SnTiO3 (P21/m) by LDA+U -> m_e* 0.62 m₀
InAl3P2As2 (P-4m2), +1% uniaxial strain along [110] by r²SCAN -> strain energy 0.565 meV per atom, axial stress under uniaxial loading (tensile positive) 0.812 GPa
CdBe2Se2Te (Cmc2_1, #36) by r2SCAN+D4 -> min. optical phonon freq. at Γ (imag. as negative) 50.11 cm-1, mean electronic dielectric constant ε_∞ 6.611, n_∞ (orientational average) 2.571
Ni2ZnCa2 (Immm, #71) by OFR2 -> DOS near E_F (about ±0.2 eV) 0.513 states/eV per atom
ordered In0.25Al0.75P0.75As0.25 (Pm, #6) by r2SCAN+SOC -> formation energy from the elements -0.62 eV per atom
CdNi4Nd (F-43m, #216) by LDA+U -> DOS near E_F (about ±0.2 eV) 0.797 states/eV per atom, spin polarisation near the Fermi level 6.18 %, largest atomic spin magnetic moment 2.884 Bohr magnetons
ordered Mg0.2Cd0.4Hg0.4Te (R3m, #160) by PBEsol (remark: doubtful: the gap is so narrow that the bands may be crossed or inverted) -> theoretical minimum direct band gap 0.078 eV
FeSi-type manganese monosilicide, ε_biax = +1.5% in the (001) plane by PBEsol -> DOS near E_F (about ±0.2 eV) 0.671 states/eV per atom, spin polarisation near the Fermi level -41.73 %, largest atomic spin magnetic moment 0.977 Bohr magnetons, strain energy 7.133 meV per atom, average in-plane stress (σ_xx + σ_yy)/2 (tensile > 0) 6.698 GPa; vs measured: unstrained MnSi (cubic B20, P213): ordered moment 0.4 μB (for Mn, 0 K)
Al2Fe2La2C (C2/m, #12) by LDA -> volume 17.7 Å³ per atom
TiCuZn (P4mm) by SOGGA -> formation energy from the elements -0.10 eV per atom
ordered MnCoHf0.5Zr0.5Si2 (C222, #21) by PBEsol -> formation energy from the elements -0.70 eV per atom
Sc2MgGeO6 (P-3m1, #164), ε_biax = +1.6% in the (0001) plane by PBEsol -> strain energy 3.248 meV per atom, average in-plane stress (σ_xx + σ_yy)/2 (tensile > 0) 2.743 GPa
Al2Ga5NAs6 (R3m, #160) by PBEsol -> formation energy from the elements -0.24 eV per atom
NaHTe (P2_1/m, #11) by r²SCAN -> directional harmonic mean hole mass ⟨1/m_h*⟩⁻¹ 0.698 m₀
B3N2P (Imm2, #44) by SOGGA11 (remark: without LO-TO splitting) -> ω_max(Γ) 995 cm-1
Zn2CuBa (R-3m, #166) by PET-OMAD-S (machine-learned potential) (remark: without LO-TO splitting) -> ω_max(Γ) 197 cm-1
L12 Pt3Fe, ε_biax = -0.8% in the (001) plane by HSE06 (remark: not the ground state; without LO-TO splitting) -> ω_max(Γ) 195 cm-1
InGa4P2As3 (R3m) by LDA -> directional harmonic mean hole mass ⟨1/m_h*⟩⁻¹ 0.082 m₀
Mg3AgGa2Al3 (P-62m) by PBEsol -> intrinsic resistivity at 300 K 10.1 μΩ·cm
Sn3Ge8Pb (P3m1, #156), ε_biax = -0.75% in the (11-20) plane by sX-LDA -> theoretical bandgap energy 0.00 eV
AgNCO (Cmcm, #63), ε_biax = -1% in the (100) plane by HSE06+D3 (remark: doubtful: it relaxed to a cell whose proportions differ from the given one's by over 8%; without LO-TO splitting) -> ω_max(Γ) 2291 cm-1
W2AlC (P63/mmc) by PBEsol -> volume 13.1 Å³ per atom
CrVMoNbC2 (P4mm, #99) by AM05 (remark: doubtful: it includes the strain energy of another functional's geometry) -> formation energy referenced to the P4mm phases of NbMoCr2C2 and NbMoV2C2 -24.75 meV per atom
CaCP2 (R-3m, #166) by PBEsol -> theoretical bandgap energy 0.70 eV